Calculated properties

## Ge2SiSn (Cm, #8), uniaxial strain ε = -3% along [100]
GGA-PBE results
longest center-to-vertex distance in the Si coordination polyhedron: 2.637 Å
average transverse strain: 0.609 %

## Ga4InP5 (Imm2, #44), uniaxial strain ε = +1.5% along [100]
PBE0@PBE results
calculated lowest direct band-gap energy E_dir: 2.562 eV

## FeNi (Cm, #8), biaxially strained by -1% in the (001) plane
GGA-PBE results
volume per atom: 11.2 Å^3/atom
experiment: unstrained FeNi (P4/mmm): volume = 11.49 Å³/atom (diffraction)

## technetium mononitride (Pm-3m, #221)
vdW-DF2 results
ΔEf: -0.20 eV per atom